{"formula": "Cu2CdSnSeS3", "sg": "Cm", "xc": "r²SCANh", "calculated minimum direct band gap [eV]": 0.90, "calculated band gap with SOC [eV]": 0.90, "ρ_calc [g/cc]": 5.04, "energy relative to competing phases [meV/atom]": 3}
{"formula": "Ho2AgO4", "sg": "Cmce", "xc": "HSE06", "remark": "4f levels left out", "calculated minimum direct band gap [eV]": 1.56}
{"formula": "In4SnSe4", "sg": "Pa-3", "xc": "r²SCAN0", "calculated minimum direct band gap [eV]": 2.58, "calculated band gap with SOC [eV]": 2.43, "ρ_calc [g/cc]": 5.61, "energy relative to competing phases [meV/atom]": -15, "experiment": "band gap 1.6 eV (powder, diffuse reflectance UV-visible spectroscopy)"}
{"formula": "BaSr2MgSi2O8", "sg": "P-3m1", "xc": "HSE06", "calculated minimum direct band gap [eV]": 6.83}
{"formula": "MgZrN2", "sg": "I41/amd", "xc": "HSE06", "calculated minimum direct band gap [eV]": 1.60}
{"formula": "Li4Cr5Ti3O16", "sg": "P2/m", "xc": "r²SCAN+U", "calculated minimum direct band gap [eV]": 0.38}
{"formula": "CuAu-ordered Ga0.5Al0.5N", "xc": "HSE06", "calculated minimum direct band gap [eV]": 4.18, "calculated band gap with SOC [eV]": 4.17, "ρ_calc [g/cc]": 4.76, "energy relative to competing phases [meV/atom]": 19}
{"formula": "CaZn2P2", "sg": "P-3m1", "xc": "HSE06", "calculated minimum direct band gap [eV]": 1.94}
{"formula": "LiV(HPO4)(PO4)", "sg": "Pc", "xc": "r²SCAN+U", "calculated minimum direct band gap [eV]": 1.18}
{"formula": "Zn2GeS4", "sg": "I-42m", "xc": "HSE06", "calculated minimum direct band gap [eV]": 3.60, "calculated band gap with SOC [eV]": 3.58, "ρ_calc [g/cc]": 3.63, "energy relative to competing phases [meV/atom]": 17}
{"formula": "Cu4ZrTe4", "sg": "I-42m", "xc": "HSE06", "calculated minimum direct band gap [eV]": 2.23}
{"formula": "BiCuO2", "sg": "P21/m", "xc": "HSE06+D3", "calculated minimum direct band gap [eV]": 2.39, "calculated band gap with SOC [eV]": 1.84, "ρ_calc [g/cc]": 8.13, "energy relative to competing phases [meV/atom]": 84}
{"formula": "Ba2MgO3", "sg": "C2/c", "xc": "HSE06", "calculated minimum direct band gap [eV]": 5.08}
{"formula": "thortveitite (Sc2Si2O7)", "sg": "C2/m", "xc": "PBE0", "calculated minimum direct band gap [eV]": 7.35, "ρ_calc [g/cc]": 3.39, "energy relative to competing phases [meV/atom]": -27, "experiment": "density 3.3 g/cm³ (thortveitite)"}
{"formula": "Li2ZnSiSe4", "sg": "I-4", "xc": "HSE06", "calculated minimum direct band gap [eV]": 3.77}
{"formula": "Y2O2Te", "sg": "I4/mmm", "xc": "HSE06", "calculated minimum direct band gap [eV]": 3.04, "ρ_calc [g/cc]": 5.87, "energy relative to competing phases [meV/atom]": -102}